Compound	Symmetry	Method	Remark	Result	lab value
MoAg4	I4/m	LDA	doubtful: it includes the strain energy of another functional's geometry	formation energy 0.58 eV per atom	-
RuCo3Al4	No. 123	PBEsol	-	incompressibility 199 GPa	-
CdIn2S4	No. 160	r2SCAN+D3(BJ)	-	V/N 24.2 Å³/atom	CdIn2S4 (Fd-3m): volume = 22.48 Å³/atom (diffraction)
V6GaIr	No. 200	r2SCAN	-	density of electronic states g(E) within roughly 0.2 eV on either side of the Fermi level 0.893 states/eV per atom	-
BaTiIrGa	F-43m	HSE06	doubtful	m_e* 0.68 m0	-
TaCo3	No. 139	LDA	-	density of electronic states g(E) within roughly 0.2 eV on either side of the Fermi level 1.271 states/eV per atom	-
Ni12AlAs3	No. 123	r2SCAN	-	lattice parameter a 3.541 Å; c lattice constant 14.18 Å; mass density 8.927 g/cm3; mean distance to the closest neighbouring atom 2.480 Å	-
La3Mg4Tb	No. 123	SevenNet-l3i5 (machine-learned potential)	-	stiffness matrix element C44 20.83 GPa; Poisson's ratio (Hill) 0.376	-